(010)-oriented ordered Ga0.5Al0.5As surface (space group Pmc2_1), 13.8 Å film by PBE0@PBE => IP 5.82 eV
(110)-oriented rock-salt RbBr surface (space group Fm-3m), 7.3 Å film by GGA-PBEsol => IP 5.33 eV
(110)-oriented Sn4PbSe5 surface (space group I4/mmm), 6.0 Å film by GGA-PBEsol => IP 3.99 eV
(001)-oriented CaI2 surface (space group Pnnm), 6.8 Å film by GGA-PBEsol => IP 5.83 eV
(100)-oriented CoIrSi2 surface (space group P2_1), 4.6 Å film by GGA-PBEsol => IP 4.85 eV
Ag2S (space group Cmcm), (100) surface, 7.0 Å film by GGA-PBEsol => IP 5.01 eV
(100)-oriented Ta2BaO6 surface (space group Pbam), 9.1 Å film by LDA => IP 6.15 eV
CdSe, (10-10)-oriented film, about 15 Å thick by PBE+D3(BJ) => IP 5.67 eV
ordered PtS0.5Se1.5, two-dimensional (2D) nanosheet by HSE03 (remark: doubtful) => IP 6.31 eV
(010)-oriented SnTiO4 surface (space group Cmmm), 6.7 Å film by GGA-PBEsol => IP 7.55 eV
ordered Bi2S0.5Se2.5, Ga_Bi defect (site 2 of 4) in a sheet, 1 in 8 by GGA-PBE => IP 5.86 eV
(100)-oriented ordered SnS0.5Se0.5 surface (space group Pmn2_1), 8.2 Å film by GGA-PBEsol => IP 5.12 eV
(11-20)-oriented ordered Li2S0.5Se0.5 surface (space group R-3m), 6.2 Å film by GGA-PBE => IP 5.24 eV
β-GaSe, two-dimensional (2D) nanosheet, 1 layer by PBE+D3(BJ) => IP 5.83 eV [experiment: GaSe (P-6m2): ionisation energy 5.4 eV (ultraviolet photoemission in ultrahigh vacuum)]
(11-20)-oriented BAlP2 surface (space group R3m), 5.3 Å film by HSE => IP 4.81 eV
In2GaAs3 (space group P3m1), (11-20) surface, 8.4 Å film by LDA => IP 5.12 eV
(100)-oriented monoclinic NiNaO2 surface, 5.0 Å film by HSE03 (remark: doubtful: this k-mesh is coarse for a metal) => IP 6.90 eV
(10-10)-oriented ordered CsCl0.5Br0.5 surface (space group R-3m), 4.4 Å film by HSE06@PBE => IP 6.04 eV
(001)-oriented ordered Sn0.5Ge0.5O2 surface (space group P-42_1m), 12.2 Å film by PBE+D3(BJ) => IP 5.77 eV
ZnWO4 (space group P2/c), (010) surface, 11.4 Å film by WC => IP 7.22 eV
(010)-oriented InYB2N4 surface (space group Cm), 7.2 Å film by HSE06@PBE => IP 5.04 eV
(110)-oriented SiO2 surface (space group I-4), 12.5 Å film by LDA => IP 8.38 eV [experiment: SiO2 (amorphous): ionisation energy 9.4 eV]
monoclinic GaTe (space group C2/m), sheet, 1 layer by PBE+D3(BJ) => IP 4.96 eV [experiment: GaTe (C2/m): ionisation energy 4.95 eV]
(11-20)-oriented CuPt-type In0.5Ga0.5P surface, 4.0 Å film by rSCAN => IP 5.81 eV